Calculated properties

PBE0+SOC gives Cd3Hg2Se5 (Cm) a calculated widest gap in the density of states around EF of 1.235 eV and a calculated occupied-unoccupied gap of 1.235 eV. DFT-HSE06 gives cerium substituting for barium in Ba2LaTaO6 (barium lanthanum tantalum oxide) (R-3) (25% Ce substitution) a calculated widest gap in the density of states around EF of 2.310 eV, a calculated occupied-unoccupied gap of 0.453 eV, a total spin moment ms of the cell of 2 μ_B and a max. atomic spin moment ms of 1.133 μ_B. DFT-HSE06 predicts that SrAg2SeTe (P3m1) has a calculated widest gap in the density of states around EF of 1.214 eV and a calculated occupied-unoccupied gap of 1.214 eV. DFT-HSE06 gives magnesium substituting for indium in InAlB2P4 (Pmm2) (1 out of 4) (remark: doubtful: the k-points may have missed a band edge, or a crossing of bands) a calculated widest gap in the density of states around EF of 0.623 eV. SG4 gives Sr substituting for Pb in PbBrI (Pnma) (1 in 8) a calculated widest gap in the density of states around EF of 2.368 eV and a calculated occupied-unoccupied gap of 2.368 eV. DFT-HSE06 predicts that sulfur substituting for oxygen in BaRhSbO6 (P312) (16.7% S substitution) has a calculated widest gap in the density of states around EF of 1.338 eV, a calculated occupied-unoccupied gap of 0.890 eV, a total spin moment ms of the cell of 2 μ_B and a max. atomic spin moment ms of 1.057 μ_B. HSEsol gives K2Cu3Ge5O14 (P-1) a calculated widest gap in the density of states around EF of 3.427 eV, a calculated occupied-unoccupied gap of 3.427 eV and a max. atomic spin moment ms of 0.722 μ_B. DFT-PBEsol predicts that Cs3RbAu2P2 (Pm) has a calculated widest gap in the density of states around EF of 0.638 eV and a calculated occupied-unoccupied gap of 0.638 eV. RS-DDH gives cesium substituting for thallium in TlSnBr3 (thallium tin bromide) (R3c) (1 out of 6) a calculated widest gap in the density of states around EF of 2.084 eV and a calculated occupied-unoccupied gap of 2.084 eV. HISS gives the neutral oxygen vacancy (site 4 of 6) in a sheet of HBiSe2O6 (30-site supercell) a calculated widest gap in the density of states around EF of 3.968 eV and a calculated occupied-unoccupied gap of 3.968 eV. HISS predicts that calcium substituting for magnesium in MgNbOsGa intermetallic (F-43m) (1 out of 8) has a calculated widest gap in the density of states around EF of 1.166 eV and a calculated occupied-unoccupied gap of 1.166 eV. DFT-r2SCAN gives sulfur substituting for chlorine in a sheet of WO2Cl2 (25% S substitution) (remark: doubtful) a calculated widest gap in the density of states around EF of 0.578 eV. DD-PBE0 gives the neutral sulfur vacancy in RbFeS2O8 (P-3) (36-site supercell) (remark: not the ground state) a calculated widest gap in the density of states around EF of 3.876 eV, a calculated occupied-unoccupied gap of 3.876 eV, a total spin moment ms of the cell of 15 μ_B and a max. atomic spin moment ms of 4.250 μ_B. CAM-B3LYP gives WMoS2SeTe (P3m1) (remark: doubtful) a calculated widest gap in the density of states around EF of 2.208 eV and a calculated occupied-unoccupied gap of 2.208 eV. DFT-PBEsol predicts that antimony substituting for selenium (next to 3 Cu and 1 Ta) in Cu6TaNbSe8 (copper tantalum niobium selenide) (I-4m2) (1 out of 16) has a calculated widest gap in the density of states around EF of 0.968 eV and a calculated occupied-unoccupied gap of 0.000 eV. DFT-HSE06 gives Mg2CdHgTe4 (magnesium cadmium mercury telluride) (I-4) a calculated widest gap in the density of states around EF of 1.913 eV and a calculated occupied-unoccupied gap of 1.913 eV. M06-SX gives zirconium substituting for titanium in TiSn3S5Se3 (Pm) (1 out of 4) a calculated widest gap in the density of states around EF of 0.667 eV and a calculated occupied-unoccupied gap of 0.667 eV. DFT-HSE06 predicts that a neutral interstitial copper atom in SrSnP2O8 (P-3) (36-site supercell) has a calculated widest gap in the density of states around EF of 3.177 eV and a calculated occupied-unoccupied gap of 0.000 eV. Experiment gives undoped SrSnP2O8 (phase not stated) an optical gap of 3.76 eV (UV absorption edge, UV-Vis absorption). DFT-r2SCAN gives Mg2Zn5O7 (magnesium zinc oxide) (Immm) a calculated widest gap in the density of states around EF of 2.292 eV and a calculated occupied-unoccupied gap of 2.292 eV. DFT-HSE06 predicts that strontium substituting for barium in LiBaAs (lithium barium arsenide) (P-6m2) (1 out of 8) has a calculated widest gap in the density of states around EF of 1.242 eV and a calculated occupied-unoccupied gap of 1.242 eV. M08-SO gives MgCu2SiS4 (Pmn21) a calculated widest gap in the density of states around EF of 5.410 eV and a calculated occupied-unoccupied gap of 5.410 eV. In the lab, MgCu2SiS4 (Pmn21) shows a band gap of 3.2 eV (powder, UV/Vis/NIR diffuse reflectance). optB88-vdW predicts that thallium substituting for aluminum (site 1 of 5) in InGa2Al5As8 (indium gallium aluminum arsenide) (Cm) (1 out of 10) has a calculated widest gap in the density of states around EF of 0.670 eV and a calculated occupied-unoccupied gap of 0.670 eV. DFT-HSE06 gives Mg3HgTe4 (magnesium mercury telluride) (P-43m) a calculated widest gap in the density of states around EF of 2.012 eV and a calculated occupied-unoccupied gap of 2.012 eV. DFT-HSE06 predicts that KMnCl3 (I4/mcm) has a calculated widest gap in the density of states around EF of 5.414 eV, a calculated occupied-unoccupied gap of 5.414 eV and a max. atomic spin moment ms of 4.530 μ_B. Experimentally, KMnCl3 (α, Pnma) has an ordered moment of 4.6 μB (for Mn).